DFT results

| Compound | Space group | Case | Functional | Remark | Result | observed |
|---|---|---|---|---|---|---|
| Sc3CAs | Cmcm | La substituting for Sc (14-fold site), 5.56% La | AM05 | - | density of states within about 0.4 eV of the Fermi level 0.775 states/eV per atom | - |
| HfV₃Al₂C₂ | P3m1 | - | r2SCAN+SOC | - | density of states within about 0.4 eV of the Fermi level 0.502 states/eV per atom | - |
| Cs₂AgBiCl₆ | I4/m | (100) facet, d_slab = 3.8 Å | DFT-r2SCAN | - | ionization potential 5.34 eV | Cs2AgBiCl6 (Fm-3m): ionisation energy = 6 eV (film, UPS) |
| rock-salt CrN | Fm-3m | Ir_Cr defect, sublattice concentration 1/16 | DFT-HSE06 | not the ground state | density of states within about 0.4 eV of the Fermi level 0.028 states/eV per atom; spin polarisation near the Fermi level 99.33 %; net spin moment of the cell 45 μB; largest spin moment on one atom 2.672 μB | - |
| CoGa₄Al | I4/mcm | Sn_Al defect, sublattice concentration 1/4 | DFT (LDA) | doubtful: it includes the strain energy of another functional's geometry | substitution energy 0.98 eV | - |
| CsAuTe | Pmma | (001) surface, 21.8 Å film | DFT-HSE06 | - | electron affinity 1.98 eV | - |
| PtCu₂ | P-3m1 | (11-20) facet, d_slab = 4.0 Å | r2SCAN+SOC | - | work function 4.83 eV | - |
| GdFe₂B₂ | I4/mmm | - | DFT-r2SCAN | - | magnetic moment 1.83 μB/atom | - |
| HfZr₂Ga₂ | P4/mbm | - | DFT-r2SCAN | - | volume 19.7 Å³/atom | - |
| ordered K₀.₅Na₀.₅LiTiCrSe₄ | C2/m | - | DFT-r2SCAN | doubtful: the run may have ended in a false, metastable or unconverged electronic or spin state | density of states within about 0.4 eV of the Fermi level 0.280 states/eV per atom; spin polarisation near the Fermi level 97.82 % | - |
| Ru₆Co₆CuNi₃ | Fmm2 | - | DFT-r2SCAN | doubtful | volume 12.0 Å³/atom | - |
| L10 VIr | - | Cd_Ir defect, sublattice concentration 1/16 | r2SCAN+SOC | doubtful: it includes the strain energy of another functional's geometry | substitution energy 1.68 eV | - |
| MgTe | Pmmn | (010) facet, d_slab = 7.0 Å | DFT (LDA) | - | electron affinity 3.56 eV | - |
| In₃PAs₂ | Imm2 | - | DFT-r2SCAN | - | volume 27.5 Å³/atom | - |
| Rb₄CuSi₂O₇ | P-1 | Oᵢ× defect, periodic cell with 28 atoms | DFT-r2SCAN | - | net spin moment of the cell 2 μB; largest spin moment on one atom 0.618 μB | - |
| V2Pt9Au | P4/mmm | Ni substituting for Pt (site 4 of 4), 1 in 18 | PBEsol+DMFT | - | largest lasting moment of a d shell in the paramagnet 0.728 μB; largest instantaneous moment of a d shell 1.966 μB | - |
| Ag₄Zn₂Al | Cmmm | Va_Ag× defect (10-fold site), 28-atom supercell, referenced to the pure elements | DFT-PBEsol | - | formation energy 0.78 eV | - |
| ZrAu₂Al | P6₃/mmc | - | MS-B86bl | - | density of states within about 0.2 eV of the Fermi level 0.501 states/eV per atom | - |
| BaIrSnGe | P4/nmm | (100) facet, d_slab = 10.5 Å | DFT (LDA) | doubtful: it includes the strain energy of another functional's geometry | surface energy 0.75 J/m2 | - |
| SrLaPd2As2 | P-3m1 | - | SevenNet-0 (machine-learned potential) | - | elastic constant C44 19.04 GPa; Poisson's ratio (Hill average) 0.361; longitudinal speed of sound in a polycrystal 3.746 km/s; transverse speed of sound in a polycrystal 1.745 km/s; elastic Debye temperature 204.5 K | - |
| NaSrBO₃ | P2₁/c | Va_Sr× defect, 48-atom supercell, referenced to the pure elements | DFT-HSE06 | doubtful: it includes the strain energy of another functional's geometry | formation energy 9.64 eV | - |
| trirutile MgTa₂O₆ | - | Ag_Mg defect, sublattice concentration 1/4 | DFT-r2SCAN | - | lattice constant a 4.749 Å; lattice constant c 9.282 Å; mean distance from the doped site to its 6 nearest neighbours 2.237 Å; change in volume per atom 2.038 % | - |
| TaNb2Mo5 | I4/mmm | neutral Mo vacancy (next to 2 Mo, 4 Nb and 2 Ta), 32-atom cell | r2SCAN+D3(BJ)-ATM | - | density of states within about 0.4 eV of the Fermi level 0.656 states/eV per atom | - |
| Au₂Ag | Pnma | (100) facet, d_slab = 5.8 Å | DFT-HSE06 | - | density of states within about 0.2 eV of the Fermi level 0.248 states/eV per atom | - |